First-principles data

Y3GaO6 (space group R3); HSE06; theoretical Eg: 5.9 eV [measured: Y3GaO6 (Cmc21): band gap 5.49 eV (powder, UV-visible absorption)]